DFT results

Formula	Symmetry	System	observed	Functional	Remark	Result
In$_3$S$_4$	Cmmm, No. 65	uniaxial strain ∥ [010]: -1%	-	PBEsol	-	N(E) within ~0.2 eV of E$_F$ 0.136 states/eV per atom; uniaxial stress (tension positive) -1.075 GPa
Li3SO4F	P-43m	-	-	SevenNet-l3i5 (machine-learned potential)	without LO-TO splitting	highest-frequency Γ mode without LO–TO splitting 1065 cm-1
C$_{52}$H$_{46}$O$_4$	P-1, No. 2	-	-	rVV10	without LO-TO splitting	highest-frequency Γ mode without LO–TO splitting 3211 cm-1
In$_2$Al$_5$As$_6$Sb	R3m, No. 160	uniaxial strain ∥ [1-100]: -0.75%	-	r2SCAN	-	volume per atom 25.1 A^3/atom
Mg$_3$STe$_2$	Imm2, No. 44	-	-	evGW@r2SCAN	-	computed band gap 3.95 eV
ordered Al$_{0.75}$Ga$_{0.25}$O	C2, No. 5	under biaxial strain of +2% in the (001) plane, other dimensions fixed	-	HSE12	-	absorption edge at α = 10 μm⁻¹ 4.066 eV; optical reflectance for 589 nm light 11.01 %; real part of the complex refractive index at 589 nm 1.993; extinction coefficient k at 589 nm 0.000; real part of the complex refractive index at 193 nm 1.861; extinction coefficient k at 193 nm 0.819
PdNiSi$_2$	P2$_1$/m, No. 11	pressure: 6 GPa	-	HSE06	-	computed band gap 0.00 eV
Ag$_3$Pd$_3$Sn$_2$	R3m, No. 160	[0001]–[1-100] shear strain: +2.25%	-	PBEsol	-	N(E) within ~0.2 eV of E$_F$ 0.325 states/eV per atom; E(ε) − E(0) 0.647 meV/atom; stress in shear 0.544 GPa
chalcopyrite copper gallium telluride	-	uniaxial strain ∥ [110]: +0.5%	CuGaTe2 (I-42d): hole mass = 0.65 m_e (powder, doped, 300 K, density-of-states mass from measured Seebeck and Hall data)	r2SCAN	-	hole conductivity effective mass (directional harmonic mean) 0.168 m0; E(ε) − E(0) 0.158 meV/atom; uniaxial stress (tension positive) 0.373 GPa
CsHBr2	I4/mcm	on the lattice of TlHBr2	-	HSE06	-	average nearest-neighbor distance ⟨d$_{NN}$⟩ 2.138 Å; average distance from the Cs site to its 8 nearest neighbors 3.514 Å
Fe$_4$PtMn$_3$	C2/m, No. 12	at the lattice parameters of Fe$_4$PtPd$_3$	-	PBEsol	doubtful: the run may have ended in a false, metastable or unconverged electronic or spin state	N(E) within ~0.2 eV of E$_F$ 1.588 states/eV per atom; spin polarisation near the Fermi level -6.33 %; maximum local spin moment 3.071 μB
C5H8NO3PS	P21/c	at 3 GPa	-	rVV10	without LO-TO splitting	highest-frequency Γ mode without LO–TO splitting 3155 cm-1
VNiSi	Pnma, No. 62	under biaxial strain of -3% in the (010) plane, other dimensions fixed	-	rMS-RPBEl	-	N(E) within ~0.4 eV of E$_F$ 0.710 states/eV per atom
Pt$_2$ZnPb$_2$	P-3m1, No. 164	-	-	PET-OMat-S (machine-learned potential)	-	E$_f$ -0.24 eV/atom
Sr$_2$RuPbO$_6$	P4/mmm, No. 123	-	-	LDA	-	net magnetization 0.24 μB per atom
Mg3Hg2S4Se	I-4m2	-	-	PBEsol	-	computed direct band gap 0.709 eV
SrBiSeS	R3m, No. 160	-	-	WC	-	volume per atom 27.9 A^3/atom
P2SeS2O2	C2/c	-	-	r2SCAN+rVV10	-	N(E) within ~0.4 eV of E$_F$ 0.207 states/eV per atom
Cu7Ag	P-6m2	-	-	TASK	-	computed band gap 0.00 eV
Li$_3$AgSc$_8$Ni$_4$	I4/mmm, No. 139	-	-	PET-OMat-S (machine-learned potential)	-	lowest q = 0 optical phonon frequency ν$_{opt}$ (minus sign if imaginary) 58.90 cm-1
ordered Hf$_{0.5}$Ti$_{0.5}$Fe$_2$	P-3m1, No. 164	-	-	PBEsol	doubtful: two programs disagree under PBEsol	net magnetization 0.82 μB per atom
Y$_2$Co$_4$Si$_3$P	P4mm, No. 99	AFM stacking of FM (100) layers	-	SOGGA	-	net magnetization 0.00 μB per atom
Sc$_2$Co$_4$MgZn	Amm2, No. 38	-	-	HSE06	-	N(E) within ~0.2 eV of E$_F$ 0.398 states/eV per atom
Li$_7$Mg$_5$Ni$_4$Ag$_2$	Cm, No. 8	under biaxial strain of +1% in the (001) plane	-	HSE06	-	N(E) within ~0.4 eV of E$_F$ 0.318 states/eV per atom